crystal  symmetry  case  functional  remark  result  experiment
cubic NiRh2O4  -  -  LDA+U  not the ground state  total magnetic moment per atom 0.00 μB per atom  -
Hf3Ti2N5  R-3m  -1% uniaxial strain along [0001]  PET-OMAD-S (machine-learned potential)  -  volume 10.5 Å³/atom  -
ε-FeSi-type NiSi  -  -  AM05  -  volume 11.1 Å³/atom  NiSi (Pnma): volume = 12.15 Å³/atom (diffraction)
Bi2RuFeO6  R3  +1.6% uniaxial strain along [0001], other dimensions held  DFT (PBE)  -  avg. NN distance rNN 2.089 angstrom; min. Ru–1NN distance 2.054 angstrom; first-shell Ru bond distance (max.) 2.055 angstrom  -
Ga2AlPAs2  P3m1  +1% biaxial strain in the (0001) plane  r2SCAN+D3(BJ)-ATM  -  volume 22.1 Å³/atom  -
Ca4InBi  P4mm  -  PET-MAD-S 1.6 (machine-learned potential)  -  polycrystalline shear modulus in the Voigt-Reuss-Hill approximation 16.77 GPa; VRH Young's modulus 42.13 GPa; second-order elastic constant C11 37.13 GPa; second-order elastic constant C12 21.02 GPa; second-order elastic constant C13 21.12 GPa; second-order elastic constant C33 67.05 GPa  -
GeSiCSn  Pmn2_1  -1.5% uniaxial strain along [100]  DFT (PBEsol)  -  first-shell Si bond distance (max.) 1.866 angstrom; average Poisson strain 0.244 %  -
LaScAl2O6  P2_1/c  -  SevenNet-0+D3(BJ) (machine-learned potential)  -  volume 12.2 Å³/atom  -
ZnPbS2  Pmmn  -  DFT (PBEsol)  -  effective mass of electrons 0.28 mₑ  -
perovskite SrVO3  -  +1% biaxial strain in the (111) plane  PW91  -  total magnetic moment per atom 0.00 μB per atom  -
Al2PAs  R-3m  -  DFT (PBEsol)  -  second-order elastic constant C33 150.3 GPa; second-order elastic constant C44 59.06 GPa; Poisson's ratio νH in the Hill approximation 0.288; vL (polycrystal) 6.465 km s⁻¹; transverse acoustic velocity vT in polycrystalline form 3.527 km s⁻¹; ΘD (elastic) 455.7 K  -
Sr2ZrTiO6  Pmna  -  SevenNet-l3i5 (machine-learned potential)  -  formation energy -3.17 eV/atom  -